First-principles data

With PBEsol, we obtain for MnCoPd3Ni3 (P-4m2) a DOS near EF (about ±0.2 eV) of 1.111 states/eV per atom, a spin polarization near the Fermi level of -65.66 % and a largest on-site spin moment of 3.665 Bohr magnetons.
With vdW-DF-cx, we obtain for Cd₄CuAs₃ (P6̄m2) a DOS near EF (about ±0.2 eV) of 0.334 states/eV per atom.
With TPSS, we obtain for Ti₂ZrN₃ (P3̄m1) (biaxial ε∥ = +3%, (101̄0) plane) a DOS near EF (about ±0.2 eV) of 0.393 states/eV per atom.
Calculations on PtCo2Ni (P3m1) (-1.6% uniaxial strain along [1-100]) with PBEsol yield a DOS near EF (about ±0.2 eV) of 0.874 states/eV per atom, a mean Fermi speed of 3.580 10⁵ m/s, a spin polarization near the Fermi level of -59.71 %, a largest on-site spin moment of 1.744 Bohr magnetons, a strain-induced change in total energy of 3.240 meV atom⁻¹ and a stress along the uniaxial loading direction (positive for tension) of -5.426 GPa.
With rSCAN, we obtain for CuO (P42/mmc) (+1.6% biaxial strain in the (001) plane) a DOS near EF (about ±0.2 eV) of 0.521 states/eV per atom and a mean Fermi speed of 3.151 10⁵ m/s.
Calculations on SbB₄As₅ (R3m) with r2SCAN yield a DOS near EF (about ±0.2 eV) of 0.101 states/eV per atom.
With LDA (VWN), we obtain for delta-TiN ((110)-plane biaxial strain: +2%, cell clamped out of plane) a DOS near EF (about ±0.2 eV) of 0.430 states/eV per atom and a mean Fermi speed of 6.894 10⁵ m/s.
Calculations on CoMnAs₄ (P2/m) (biaxial ε∥ = -2%, (001) plane) with PBEsol yield a DOS near EF (about ±0.2 eV) of 0.364 states/eV per atom, a spin polarization near the Fermi level of -54.76 %, a largest on-site spin moment of 0.578 Bohr magnetons, a strain-induced change in total energy of 13.86 meV atom⁻¹ and an average in-plane normal stress (+ tensile, − compressive) of -7.740 GPa.
With PBE+D3(BJ), we obtain for PdPt3Te4 (Cm) a DOS near EF (about ±0.2 eV) of 0.511 states/eV per atom.
With PBE, we obtain for SnCoS₃ (R3c) (ferromagnetic order) (remark: doubtful) a DOS near EF (about ±0.2 eV) of 0.243 states/eV per atom and a spin polarization near the Fermi level of 40.59 %.
With rev-vdW-DF2, we obtain for SnTaSe₄ (P2/m) (in the unit cell of TaPtSe₄) a DOS near EF (about ±0.2 eV) of 0.402 states/eV per atom.
Calculations on CuNiLi₂O₄ (P2/m) with PBEsol yield a DOS near EF (about ±0.2 eV) of 0.150 states/eV per atom and a total-energy difference E − E_I4̄m2 of -17.85 meV atom⁻¹.
Calculations on Zr₂Ag (I4/mmm) with LDA yield a DOS near EF (about ±0.2 eV) of 0.658 states/eV per atom.
With r2SCAN, we obtain for Pd₂LaSi₂ (I4/mmm) (in the unit cell of LaMn₂Si₂) a DOS near EF (about ±0.2 eV) of 0.662 states/eV per atom.
With MS2, we obtain for ReZnPb₂O₆ (Fm3̄m) a DOS near EF (about ±0.2 eV) of 0.379 states/eV per atom, a spin polarization near the Fermi level of 53.46 % and a largest on-site spin moment of 0.590 Bohr magnetons.
With PBEsol, we obtain for NiPdCo₆ (Pm) (biaxial ε∥ = -4.5%, (001) plane) a DOS near EF (about ±0.2 eV) of 1.063 states/eV per atom, a spin polarization near the Fermi level of -69.35 %, a largest on-site spin moment of 1.628 Bohr magnetons and an average in-plane normal stress (+ tensile, − compressive) of -29.22 GPa.
Calculations on an atomically thin sheet of ordered NbSe₀.₅Te₁.₅ (uniaxially strained by -0.8% along a shortest lattice vector) with LDA yield a DOS near EF (about ±0.2 eV) of 0.922 states/eV per atom.
Calculations on body-centered cubic Mo (external pressure of 1.5 GPa) with LAK yield a DOS near EF (about ±0.2 eV) of 0.534 states/eV per atom, a mean Fermi speed of 8.149 10⁵ m/s, an intraband plasma frequency ωp (isotropic average) of 8.133 eV and a mean ρ0 × λ over crystal directions of 6.844 10⁻¹⁶ Ω m². Experimentally, Mo (Im-3m) has a product of resistivity and mean free path of 6.2 10⁻¹⁶ Ω m² (film, 295 K, by Fuchs' model, Fuchs-Sondheimer fit of resistivity against thickness). Experimentally, Mo (Im-3m) at ambient pressure has a plasma energy of 5.78 eV (from infrared Drude fit, optical).
With WC, we obtain for tetragonal WB (biaxial ε∥ = +1.6%, (001) plane) a DOS near EF (about ±0.2 eV) of 0.310 states/eV per atom.
With WC, we obtain for PdCo3 (Cmmm) (remark: doubtful: the average over energy may be far from the value at the Fermi level itself, and can even change the other way) a DOS near EF (about ±0.2 eV) of 1.237 states/eV per atom.
Calculations on Ni₃Pt₃Fe₂ (P4mm) (biaxial ε∥ = -2%, (001) plane) with PBEsol yield a DOS near EF (about ±0.2 eV) of 0.920 states/eV per atom, a spin polarization near the Fermi level of -55.77 %, a largest on-site spin moment of 2.995 Bohr magnetons, a strain-induced change in total energy of 9.925 meV atom⁻¹ and an average in-plane normal stress (+ tensile, − compressive) of -6.425 GPa.
Calculations on MoTiN₂ (P6₃/mmc) with r2SCAN yield a DOS near EF (about ±0.2 eV) of 0.596 states/eV per atom, a polycrystalline shear modulus in the Voigt-Reuss-Hill approximation of 213.9 GPa, a polycrystalline Young's modulus (Hill) of 526.0 GPa, an elastic stiffness coefficient c11 of 553.4 GPa, an elastic stiffness coefficient c12 of 192.2 GPa and an elastic stiffness coefficient c13 of 166.9 GPa.
With PBE, we obtain for NbTiZrN₃ (Imm2) (-2.25% uniaxial strain parallel to [100]) a DOS near EF (about ±0.2 eV) of 0.412 states/eV per atom, a strain-induced change in total energy of 6.821 meV atom⁻¹ and a stress along the uniaxial loading direction (positive for tension) of -8.877 GPa.
With PBE, we obtain for CuNi₂Co (P6̄m2) (in the unit cell of CoAg₂Cu) a DOS near EF (about ±0.2 eV) of 1.446 states/eV per atom, a mean Fermi speed of 2.430 10⁵ m/s, a spin polarization near the Fermi level of -74.60 % and a largest on-site spin moment of 1.934 Bohr magnetons.
With LDA, we obtain for Hg3CdS2Te2 (P4/mmm) (at 1.5 GPa) a DOS near EF (about ±0.2 eV) of 0.411 states/eV per atom.
Calculations on Pt₃FeMn₂ (Cmmm) (in the unit cell of Mn₂FeNi₃) with LAK yield a DOS near EF (about ±0.2 eV) of 0.906 states/eV per atom.
With r2SCAN, we obtain for Al₃Cu₄ (C2/m) (biaxial ε∥ = -1%, (001) plane) a DOS near EF (about ±0.2 eV) of 0.225 states/eV per atom, a strain-induced change in total energy of 0.950 meV atom⁻¹ and an average in-plane normal stress (+ tensile, − compressive) of -1.683 GPa.
Calculations on Al₂Se₂Te (R3m) with LDA (VWN) yield a DOS near EF (about ±0.2 eV) of 0.212 states/eV per atom.
With PW91, we obtain for NiRu (P4/mmm) (in the unit cell of RuIr) a DOS near EF (about ±0.2 eV) of 1.677 states/eV per atom, a mean Fermi speed of 3.188 10⁵ m/s and a largest on-site spin moment of 0.000 Bohr magnetons.
Calculations on SnGe (I-4m2) (+1.6% biaxial strain in the (001) plane) with r2SCAN yield a DOS near EF (about ±0.2 eV) of 0.085 states/eV per atom, a strain-induced change in total energy of 3.650 meV atom⁻¹ and an average in-plane normal stress (+ tensile, − compressive) of 1.332 GPa.
Calculations on HgSn₂SeTe₂ (P3̄m1) (biaxial ε∥ = -0.5%, (0001) plane) with revPBE yield a DOS near EF (about ±0.2 eV) of 0.381 states/eV per atom.
With r2SCAN, we obtain for SnAlMg₆ (P6̄m2) (biaxial ε∥ = +2.25%, (112̄0) plane) a DOS near EF (about ±0.2 eV) of 0.344 states/eV per atom, a strain-induced change in total energy of 5.735 meV atom⁻¹ and an average in-plane normal stress (+ tensile, − compressive) of 1.819 GPa.